## B2 AlRu (space group Pm-3m, cubic)
LDA results
volume per atom: 12.9 Å³/atom
measured: volume = 13.39 Å³/atom (diffraction)

## WInO4 (space group P21/c)
HSE06 results
near-Fermi-level density of states (DOS, window half-width ≈ 0.4 eV): 0.313 states/eV per atom
G_VRH: 77.82 GPa
Young's modulus (Voigt–Reuss–Hill average): 207.1 GPa
Voigt-Reuss-Hill Poisson ratio ν_VRH: 0.330
polycrystalline P-wave velocity: 6.058 km/s
v_t (polycrystal): 3.049 km/s

## L21 Ru2SiV, P = 2.5 GPa
WC results
remark: not the ground state
magnetic moment per atom: 0.22 Bohr magnetons per atom

## CuFr5O2Po (space group P4/mmm, tetragonal)
r²SCAN results
lowest q = 0 optical phonon frequency ν_opt (minus sign if imaginary): 26.44 1/cm

## CSe2 (space group Cmce, orthorhombic), P = 4.5 GPa
HSE06+D3 results
calculated smallest direct gap: 2.020 eV

## FeIr2Rh (space group I-4m2, tetragonal)
PBEsol results
formation energy: -0.05 eV atom⁻¹

## Cl3FPRb (space group P1, triclinic)
PBEsol results
remark: without LO-TO splitting
highest-frequency Γ mode without LO–TO splitting: 765 1/cm

## β-cristobalite O2Si (space group I-42d, tetragonal), applied [110]–[001] shear of +1.2%
MS-B86bl results
energy difference ΔE with respect to the unstrained lattice: 0.164 meV atom⁻¹
shear component of the stress tensor: 0.331 GPa